| compound | space group | functional | remark | volume [Å^3/atom] | measured |
|---|---|---|---|---|---|
| Ga₄SeS₅ | Cm | HSE06+D3(BJ) | - | 19.8 | - |
| SiCl4 | I-43m | r2SCAN+D3(BJ) | doubtful: two programs disagree under rev-vdW-DF2 | 32.4 | - |
| Li₂HgTe₂ | I4/mmm | HSE06 hybrid DFT | - | 30.5 | - |
| Mg₄RhAu | P4/mmm | DFT (PBEsol) | - | 17.6 | - |
| CaNi₂Si₂N | I4/mmm | HSE06 hybrid DFT | - | 13.5 | - |
| RuNi3Al4 | P4/mmm | OFR2 | - | 12.1 | - |
| BeO | P6₃/m | DFT (PBEsol) | - | 8.2 | BeO (P63mc): volume 6.90 Å³/atom (diffraction) |
| MgAl₂SnAs₄ | I4̄2m | PET-MAD-S 1.6 (machine-learned potential) | - | 25.2 | - |